Simulation summary

CN4Si2 (P21/m) by HSE06@PBE => calculated energy band gap 3.62 eV
BaTiO3 (Amm2), -0.8% biaxial strain in the (001) plane by PBE => calculated energy band gap 2.15 eV; vs expt.: unstrained BaTiO3 (tetragonal, P4mm): band gap 3.3 eV
C2SiTi (P63mc), -3% [0001] uniaxial strain by LAK => calculated energy band gap 1.71 eV
CdCoF4 (cadmium cobalt fluoride) (P4/mmm) by r2SCAN => calculated energy band gap 2.31 eV
CoCuH4O4 (P-1) by rVV10 (remark: doubtful: the gap is so narrow that the bands may be crossed or inverted) => calculated energy band gap 0.14 eV
MgCd2Se3 (magnesium cadmium selenide) (P63mc) by PBE (remark: doubtful) => calculated energy band gap 1.00 eV
BaO3P (P21/c), +3% [100] uniaxial strain by HSE06@PBE => calculated energy band gap 6.55 eV
GeO6Si2 (C222), +2% equibiaxial strain in (100), other strain components zero by PBEsol => calculated energy band gap 4.27 eV
KMgAs (potassium magnesium arsenide) (P4/nmm), -3% biaxial strain parallel to (100) by HSE06@PBE => calculated energy band gap 1.91 eV
Br3I3Zr2 (Pm) by PBE+D3(BJ) => calculated energy band gap 0.00 eV
BrCsGeI2 (Pmmm), +0.8% biaxial strain parallel to (001) by r²SCAN+rVV10 => calculated energy band gap 1.61 eV
S5Se3W4 (Pm), 35% unlike-species pairs, Pm ordering by HSE06 => calculated energy band gap 1.40 eV
rutile hafnium dioxide, starting from the rutile prototype by GLLB-SC => calculated energy band gap 6.99 eV; vs expt.: HfO2 (amorphous): band gap 5.7 eV (electron energy loss spectroscopy)
GeO8Sn3 (Pmmm), applied [001]–[010] shear of +1.5% by PBE0@PBE => calculated energy band gap 2.85 eV
Ga4TeSe3 (P3m1), +1.6% biaxial strain in the (0001) plane by HSE06@PBE => calculated energy band gap 0.67 eV
CrSSe, sheet, on the lattice of VSSe by MS2 => calculated energy band gap 0.00 eV
CdGeS2 (I4/mcm), +3.6% equibiaxial strain in (001), other strain components zero by PBE => calculated energy band gap 0.00 eV
CaF2-type cobalt disilicide, -0.8% biaxial strain parallel to (001) by WC => calculated energy band gap 0.00 eV
ScAlN2 (scandium aluminum nitride) (P3m1), at a pressure of 16 GPa by GW (G₀W₀@PBEsol) => calculated energy band gap 3.19 eV
TiPt3Si4 (Pm), at 6 GPa by LAK => calculated energy band gap 0.00 eV
HfS2Se2Zr (P-3m1), -2% biaxial strain parallel to (0001) by LDA (VWN) => calculated energy band gap 0.00 eV
HfZrSnSiO8 (Pmmm) by HSE06@PBE => calculated energy band gap 3.65 eV
Mg6O5S (P2/m), -2.25% [010] uniaxial strain by HSE06@PBE => calculated energy band gap 2.96 eV
tetragonal strontium disilicide by WC => calculated energy band gap 0.00 eV; vs expt.: SrSi2 (P4132): band gap 0.04 eV (infrared optical conductivity)